Simulation summary

compound  space group  system  functional  remark  result  experiment
Hf2WC3  I4/mmm  -  MACE-MPA-0 (machine-learned potential)  -  lowest optical phonon frequency at Γ (imaginary shown as negative) 105.7 cm^-1  -
rutile GeO<sub>2</sub>  P4<sub>2</sub>/mnm, tetragonal  +1.5% equibiaxial strain in (001)  HSE06@PBE  -  calculated minimum vertical band gap 2.853 eV  unstrained GeO2 (rutile, P42/mnm): band gap 4.68 eV
Ta2VN3  P-6  -  PET-OMAD-S (machine-learned potential)  -  G<sub>VRH</sub> 170.0 GPa; E<sub>Hill</sub> 427.2 GPa; elastic constant C<sub>11</sub> 484.9 GPa; elastic constant C<sub>12</sub> 224.9 GPa; elastic constant C<sub>13</sub> 144.5 GPa; elastic constant C<sub>33</sub> 633.6 GPa  -
Zr<sub>3</sub>O  R32, rhombohedral  uniaxially strained by -3% along [11-20]  SevenNet-0 (machine-learned potential)  -  volume per atom 18.2 Å³/atom  unstrained Zr3O (R-3c): volume 17.83 Å³/atom (diffraction)
In<sub>4</sub>P<sub>2</sub>AsSb  Pm, monoclinic  -  PET-OMat-S (machine-learned potential)  -  bulk modulus B<sub>0</sub> 47 GPa  -
WSO6  P4/mmm  -  GGA-PBE  -  volume per atom 12.4 Å³/atom  -
In<sub>2</sub>CTe  R3m, rhombohedral  -2% equibiaxial strain in (0001)  GGA-PBEsol  -  cell length a 3.868 Å; cell length c 21.89 Å; calculated density 6.484 g/cm³; mean NN distance 2.347 Å; min. In–1NN distance 2.170 Å; maximum first-shell In–neighbour separation r<sub>max</sub> 2.262 Å  -
ordered WS<sub>1.25</sub>Se<sub>0.75</sub>  P3m1, trigonal  -1% equibiaxial strain in (0001)  GGA-PBE  -  average electron effective mass 0.51 m₀  -
CsCuCl<sub>3</sub>  C222<sub>1</sub>, orthorhombic  +0.5% equibiaxial strain in (001)  SevenNet-0 (machine-learned potential)  -  E(ε) − E(0) 0.116 meV/atom; average of the two in-plane principal stresses (tension taken as positive) 0.129 GPa  -
Sr2TiPbO6  P4/mmm  -  GGA-PBEsol  -  G<sub>VRH</sub> 81.52 GPa; E<sub>Hill</sub> 206.7 GPa; elastic constant C<sub>11</sub> 283.9 GPa; elastic constant C<sub>12</sub> 83.14 GPa; elastic constant C<sub>13</sub> 79.60 GPa  -
NiO  Fm-3m, cubic  -  WC  not the ground state  spin polarization around the Fermi energy 2.73 %  -
PbSn<sub>4</sub>Se<sub>5</sub>  I4/mmm, tetragonal  -  SCAN  -  volume per atom 27.5 Å³/atom  -
ordered W<sub>0.5</sub>Mo<sub>0.5</sub>Se<sub>2</sub>  -  ultrathin sheet, uniaxial strain of +0.75% parallel to the shortest primitive vector  GGA-PBEsol  -  cell length a 3.293 Å; unit cell dimension b 5.656 Å; mean NN distance 2.517 Å; vertical distance between the top and bottom atoms 3.328 Å; min. W–1NN distance 2.515 Å; maximum first-shell W–neighbour separation r<sub>max</sub> 2.525 Å  -
RbPF<sub>6</sub>  R-3, rhombohedral  -  GGA-PBEsol  -  formation energy from the elements -2.86 eV atom⁻¹  -
HfNF  P-1, triclinic  -  GGA-PBE  -  cell length a 5.574 Å; unit cell dimension b 5.612 Å; cell length c 5.787 Å; calculated density 8.513 g/cm³; mean NN distance 2.069 Å; min. F–1NN distance 2.100 Å  -
Ta<sub>3</sub>W<sub>4</sub>Ag  Pm, monoclinic  -  SevenNet-0 (machine-learned potential)  -  formation energy from the elements -0.01 eV atom⁻¹  -
ordered Ta<sub>0.5</sub>Nb<sub>0.5</sub>N  C2/m, monoclinic  uniaxially strained by -2.4% along [100]  r²SCAN  -  cell length a 10.09 Å; unit cell dimension b 3.136 Å; cell length c 5.495 Å; calculated density 11.67 g/cm³; mean NN distance 2.134 Å; min. N–1NN distance 2.056 Å  -
InVP2I2  P-6m2, hexagonal  biaxially strained by +0.5% in the (0001) plane  PBE+D3(BJ)  -  out-of-plane strain ε<sub>⊥</sub> for the (0001) orientation -0.119 %  -
GeSiO4  Fmmm  -  HSE06@PBE  -  calculated minimum vertical band gap 6.099 eV  -
AgAl  Pmmn, orthorhombic  -  revPBE  -  calculated band gap E<sub>g</sub> 0.00 eV  -
ordered Ga<sub>0.25</sub>Al<sub>0.75</sub>N  P-43m, cubic  biaxially strained by +1.6% in the (001) plane, cell otherwise fixed  GGA-PBEsol  -  calculated band gap E<sub>g</sub> 3.14 eV  Ga0.25Al0.75N (alloy, P63mc): band gap 5.2 eV (film, doped, 295 K, photoluminescence)
YGaN<sub>2</sub>  R-3m, rhombohedral  using the YInN<sub>2</sub> cell parameters  HSE06@PBE  -  calculated band gap E<sub>g</sub> 1.66 eV  -
BiInSb<sub>2</sub>Te<sub>6</sub>  R3m, rhombohedral  -  LDA  without LO-TO splitting  ω<sub>max</sub>(Γ) 164 cm^-1  -
zincblende TaC  -  -  PET-OMAD-S (machine-learned potential)  without LO-TO splitting  ω<sub>max</sub>(Γ) 644 cm^-1  -